Benchmark for DyCl3 (Cmcm)

Formation energy: calculated: r²SCAN+rVV10 -2.718 eV/atom | measured: -977 kJ/mol, or -2.53 eV/atom (formation enthalpy, γ, PuBr3 type, 298 K)
Volume: calculated: r²SCAN+rVV10 23.46 Å³/atom | measured: 23.97 Å³/atom (diffraction)